IO3Rb (R3m, no. 160) / HSE06@PBE / calculated bandgap energy: 3.44 eV; vs measured: band gap 4.0 eV (powder)
w-BN / HSE06@PBE / calculated bandgap energy: 6.59 eV; vs measured: BN (hexagonal, P63/mmc): band gap 6.4 eV (approximate)
indium gallium nitride In3GaN4 (P-4m2, no. 115) / B3LYP / calculated bandgap energy: 1.31 eV
zinc-blende CdTe (F-43m), +1.5% biaxial strain in the (111) plane / PW91 / calculated bandgap energy: 0.60 eV; vs measured: unstrained CdTe (F-43m): band gap 1.45 eV (298 K)
GeLiO4P (I-4, no. 82) / HSE06@PBE / calculated bandgap energy: 4.15 eV
ZrVC2 (P4/mmm) / SCAN / calculated bandgap energy: 0.00 eV
cesium potassium fluoride CsK3F4 (Pm-3m, no. 221) / PBE0@PBE / calculated bandgap energy: 7.86 eV
L12 Pd3Ti, +1.6% [001] uniaxial strain / DFT (LDA) / calculated bandgap energy: 0.00 eV
zinc blende SZn (F-43m, no. 216), (001) in-plane biaxial strain of -0.8% / rev-vdW-DF2 / calculated bandgap energy: 1.99 eV; vs measured: unstrained SZn (sphalerite, F-43m): band gap 3.6 eV
AlBaGeH (P3m1, no. 156), +1.6% [0001] uniaxial strain / GW (G0W0 from PBE) (remark: doubtful: the step to a band edge, which was taken from another method's bands, may not hold here) / calculated bandgap energy: 1.18 eV
NaCl-type CaSe, under an applied pressure of 1.5 GPa / WC+SOC / calculated bandgap energy: 1.66 eV; vs measured: CaSe (NaCl type, Fm-3m) at ambient pressure: band gap 3.85 eV (single crystal, 2 K, indirect, X conduction band to Gamma valence band)
calcium beryllium arsenide CaBe2As2 (P-3m1, no. 164) / DFT (PBEsol) / calculated bandgap energy: 0.56 eV
beryllium tungsten oxide BeWO4 (F-43m, no. 216) / HSE06@PBE / calculated bandgap energy: 6.47 eV
scandium aluminum nitride Sc3AlN4 (I4/mmm, no. 139), (001) in-plane biaxial strain of +0.5% / DFT (PBEsol) / calculated bandgap energy: 0.28 eV
thallium gallium selenide TlGaSe2 (I4/mcm, no. 140) / vdW-DF2 / calculated bandgap energy: 0.83 eV; vs measured: TlGaSe2 (C2/c): band gap 1.93 eV
magnesium zinc selenide MgZnSe2 (P3m1, no. 156) / HSE06@PBE / calculated bandgap energy: 2.64 eV
antifluorite Na2Te / rSCAN / calculated bandgap energy: 2.55 eV
La2O2Te (I4/mmm, no. 139), ε_biax = +4.5% in the (001) plane, all other strains zero / HSE06@PBE / calculated bandgap energy: 2.88 eV
Ga2SSe (R3m, no. 160) / r2SCAN+D3(BJ) / calculated bandgap energy: 1.57 eV
rock-salt MgS (Fm-3m) / HSE06@PBE / calculated bandgap energy: 3.90 eV
Ni-W-Mo-Al compound NiWMoAl (F-43m, no. 216), same cell size and shape as TiWMoAl / DFT (PBEsol) / calculated bandgap energy: 0.00 eV
half-Heusler NiSbSc, under an applied pressure of 2.5 GPa / DFT (PBEsol) / calculated bandgap energy: 0.27 eV; vs measured: NiSbSc (F-43m) at ambient pressure: band gap 0.38 eV (Arrhenius fit of resistivity)
WC-type HfS / DFT (LDA) / calculated bandgap energy: 0.00 eV
cadmium sulfide CdS (P6_3/mmc, no. 194) / PBE0@PBE / calculated bandgap energy: 2.33 eV; vs measured: CdS (wurtzite, P63mc): band gap 2.42 eV (at Γ)
α2-AlTi3 / LDA (VWN) / calculated bandgap energy: 0.00 eV; vs measured: band gap 0 eV (metallic, no gap)
magnesium zinc oxide MgZnO2 (P3m1, no. 156) / DFT (PBEsol) / calculated bandgap energy: 1.69 eV; vs measured: Mg0.5Zn0.5O (alloy): band gap 4.5 eV (film, metastable solid solution)
Ru-Rh compound Ru2Rh (P-3m1, no. 164) / DFT (r2SCAN) / calculated bandgap energy: 0.00 eV
Pd-Au-Cu compound PdAuCu6 (Fm-3m, no. 225) / DFT (PBEsol) / calculated bandgap energy: 0.00 eV
antifluorite Na2S (Fm-3m), +1% biaxial strain in the (001) plane / GW (G0W0 from PBE) / calculated bandgap energy: 4.14 eV
scandium aluminum nitride ScAlN2 (P-4m2, no. 115), ε_biax = +2% in the (001) plane, all other strains zero / DFT (r2SCAN) / calculated bandgap energy: 2.65 eV
zinc blende AlP (F-43m, no. 216), (110) in-plane biaxial strain of +1.6% / DFT (LDA) / calculated bandgap energy: 1.35 eV; vs measured: unstrained AlP (zincblende, F-43m): band gap 2.41 eV (300 K, indirect)
thallium bismuth selenide TlBiSe2 (R-3m, no. 166), same cell size and shape as TlBiS2 / optB88-vdW / calculated bandgap energy: 0.00 eV